Calculated properties

[PBEsol] tetragonal MgPbBi2 intermetallic (P4/mmm), +2.4% (001) biaxial strain: relative change in the (001) interplanar spacing = -2.754 %
[PW91] alpha-Si3N4 (P31c), uniaxial strain ε = -1% along [0001]: directional harmonic mean hole mass ⟨1/mh*⟩⁻¹ = 1.338 m0
[PBE+D3(BJ)] monoclinic SbBr3 (C2/m), uniaxial strain ε = -1.6% along [100]: E(ε) − E(0) = 0.620 meV/atom, uniaxial stress σ (positive in tension) = -0.330 GPa
[PBE] rock-salt SnTe (Fm-3m): G_VRH = 27.39 GPa, E_VRH = 67.15 GPa, C11 = 116.1 GPa, C12 = 3.16 GPa, C44 = 16.10 GPa, polycrystalline Poisson's ratio ν (Hill average) = 0.226 [observed: shear modulus = 20.8 GPa (isotropic average of measured elastic constants), Young's modulus = 51.2 GPa (ultrasonic pulse echo), C11 = 109.3 GPa (cubic, 293 K), C12 = 2.1 GPa (cubic, 293 K), C44 = 11.72 GPa (298 K), Poisson's ratio = 0.3 (ultrasonic pulse echo)]
[LDA] antifluorite Ag2Te (Fm-3m): C11 = 69.04 GPa, C12 = 76.43 GPa, C44 = -6.71 GPa
[PBE] monoclinic tantalum molybdenum vanadium carbide (Ta3Mo2VC6) (Pm), -1.5% (100) biaxial strain: unit-cell edge length a = 5.482 Å, lattice parameter b = 3.061 Å, lattice parameter c = 7.472 Å, mass per unit volume = 11.36 g/cm3, mean nearest-neighbour (NN) spacing = 2.135 Å, smallest first-neighbour distance of carbon = 2.047 Å
[PBE+D3(BJ)] tetragonal copper gallium sulfide (CuGaS2) (P4/mmm), uniaxial strain ε = -2.4% along [001]: unit-cell edge length a = 3.564 Å, lattice parameter c = 4.820 Å, mass per unit volume = 5.353 g/cm3, mean nearest-neighbour (NN) spacing = 2.410 Å, smallest first-neighbour distance of copper = 2.410 Å, largest Cu–ligand distance in the first coordination shell = 2.520 Å [observed: unstrained CuGaS2 (gallite, I-42d): density = 4.4 g/cm³ (calculated from lattice constants, X-ray cell)]
[PBEsol+D3(BJ)] Li2GeS3 (Cc): E_form = -1.02 eV/atom
[PBE] In3ScAl2N6 (Cm): mean atomic volume = 13.9 Å³ per atom
[optB88-vdW] cubic perovskite YAlO3 (Pm-3m) (remark: without LO-TO splitting): highest phonon wavenumber at q = 0 (without LO–TO splitting) = 781 1/cm
[r2SCAN] orthorhombic gold indium tin antimonide (Au2In2SnSb) (Pmm2): DOS near EF (about ±0.4 eV) = 0.360 states/eV per atom
[MACE-MPA-0 (machine-learned potential)] monoclinic GeSi11 (Cm): G_VRH = 52.11 GPa, E_VRH = 129.8 GPa, polycrystalline Poisson's ratio ν (Hill average) = 0.245, empirically predicted hardness HV = 7.869 GPa, isotropic aggregate VP = 7.793 km s⁻¹, transverse wave speed cT in a polycrystalline solid = 4.529 km s⁻¹
[SevenNet-0 (machine-learned potential)] cubic ordered Si0.25Ge0.75C (P-43m), uniaxial strain ε = +2% along [001]: mean atomic volume = 11.8 Å³ per atom
[PBEsol] cubic potassium silver indium fluoride (K2AgInF6) (Fm-3m): calculated minimum direct energy gap = 1.359 eV
[r2SCAN] PtNi3Pd2Si2 (Pm): calculated band-gap energy = 0.00 eV
[PET-OMat-S (machine-learned potential)] cubic iron nickel oxide (FeNiO2) (Fd-3m) (remark: not the ground state): G_VRH = 35.43 GPa, E_VRH = 99.10 GPa, maximum zone-centre phonon frequency ω_max of the modelled cell = 498.9 1/cm, relative energy E_rel (reference: R-3m ordering) = 0.486 meV/atom, polycrystalline Poisson's ratio ν (Hill average) = 0.398, isotropic aggregate VP = 5.874 km s⁻¹